According to r2SCAN+rVV10, Cl3 F3 Lu2 (#187) has an effective mass of electrons of 0.99 m₀. According to SevenNet-l3i5 (machine-learned potential), Ge2 O6 Sn1 Ti1 (#38) (remark: without LO-TO splitting) has a highest optical phonon frequency at Γ of 690 cm-1. According to GGA-PBE, Al3As2Sb (P3m1) has a directionally averaged hole effective mass (harmonic mean) of 0.219 m₀. At the BLYP level, Ge1 Pt3 Si2 Ti3 (#174) (on the lattice of Ti3Co3GeSi2) shows a near-Fermi-level density of states (DOS, window half-width ≈ 0.2 eV) of 0.557 states/eV per atom. At the SCAN level, ordered AlAs<sub>0.25</sub>Sb<sub>0.75</sub> (#121) (remark: without LO-TO splitting) shows a highest optical phonon frequency at Γ of 356 cm-1. At the GGA-PBE level, cubic Pb<sub>2</sub>ScTaO<sub>6</sub> shows a V/N of 13.8 Å³/atom. According to PET-MAD-S 1.6 (machine-learned potential), ordered LiSn<sub>0.5</sub>Si<sub>0.5</sub> (#194) (at 2 GPa) has a V/N of 19.4 Å³/atom. At the revPBE level, half-Heusler IrMnSb (F-43m) (+2.4% uniaxial strain along [001]) shows a near-Fermi-level density of states (DOS, window half-width ≈ 0.2 eV) of 0.490 states/eV per atom, an average band velocity magnitude at E<sub>F</sub> of 4.255 10⁵ m/s, a near-E<sub>F</sub> spin polarization of 41.63 % and a largest atomic spin magnetic moment of 3.304 μB. According to GGA-PBEsol, Ga2 Li2 S1 Se3 (#8) has a shortest Ga nearest-neighbour distance of 2.273 Å and a distance from gallium to the furthest atom in its first coordination sphere of 2.543 Å. According to SevenNet-l3i5 (machine-learned potential), RbLaTiO4 (I4mm) (remark: without LO-TO splitting) has a highest optical phonon frequency at Γ of 866 cm-1. At the GGA-PBEsol level, As1 Ga1 Lu1 P1 (#25) shows a cell length a of 4.050 Å, a unit cell dimension b of 4.127 Å, a cell length c of 6.101 Å, a density of 5.710 g/cm3, an average nearest-neighbour interatomic distance of 2.484 Å and a shortest Lu nearest-neighbour distance of 2.630 Å. At the GGA-PBE level, Cd2 H4 Ni1 (#65) shows a near-Fermi-level density of states (DOS, window half-width ≈ 0.4 eV) of 0.110 states/eV per atom. At the r²SCAN level, β-Si<sub>3</sub>N<sub>4</sub> shows a mean clamped-ion dielectric constant of 4.032, a directionally averaged long-wavelength refractive index of 2.008 and a signed birefringence (n<sub>ε</sub> − n<sub>ω</sub>) of 0.022. When it is measured, the electronic permittivity is 4 and the refractive index is 2.04 (β, single crystal, at 589 nm, along c, immersion). At the GGA-PBEsol level, ordered Si<sub>0.5</sub>Sn<sub>0.5</sub> (#186) shows a density of 4.538 g/cm3, an average nearest-neighbour interatomic distance of 2.590 Å, a cell length a of 4.222 Å, a cell length c of 6.960 Å and a shortest Sn nearest-neighbor distance of 2.590 Å. At the r2SCAN+rVV10 level, In2PAs (R3m) shows a calculated energy gap of 0.48 eV. According to GGA-PBEsol, Bi1 Hf2 Na1 O6 (#123) (remark: without LO-TO splitting) has a highest optical phonon frequency at Γ of 802 cm-1. According to GGA-PBEsol, Ge4 Ir3 La2 Mn3 (#10) (+0.75% biaxial strain in the (001) plane) has a cell length a of 5.505 Å, a unit cell dimension b of 7.731 Å, a cell length c of 5.475 Å, a density of 10.68 g/cm3, an average nearest-neighbour interatomic distance of 2.601 Å and a shortest Ge nearest-neighbour distance of 2.465 Å. At the GGA-PBEsol level, B2 ScAl (#221) shows a V/N of 18.7 Å³/atom. At the GGA-PBE level, Ga1 In1 O4 Zn1 (#160) (+0.8% biaxial strain in the (0001) plane) shows an effective mass of electrons of 0.18 m₀. When unstrained Ga1 In1 O4 Zn1 (amorphous) is measured, the electron mass is 0.34 m_e. According to r²SCAN, Co4 Mn3 (#166) (-3% biaxial strain in the (0001) plane) has a near-Fermi-level density of states (DOS, window half-width ≈ 0.2 eV) of 1.346 states/eV per atom. According to GGA-PBEsol, Au1 In1 Pd1 Pt1 (#25) (+1% biaxial strain in the (001) plane, other dimensions held) has a near-Fermi-level density of states (DOS, window half-width ≈ 0.2 eV) of 0.299 states/eV per atom and an average band velocity magnitude at E<sub>F</sub> of 8.053 10⁵ m/s. At the PET-OMat-S (machine-learned potential) level, Co4 Sc1 Si1 (#187) (+1.2% biaxial strain in the (0001) plane) shows a V/N of 13.1 Å³/atom. According to rSCAN, Li2 O2 Pd1 (#71) has a V/N of 10.2 Å³/atom. Measurements on it find a volume of 10.41 Å³/atom (diffraction). At the LAK level, Bi1 Mn2 O7 V1 (#8) (+1% biaxial strain in the (001) plane) shows an effective mass of electrons of 0.97 m₀.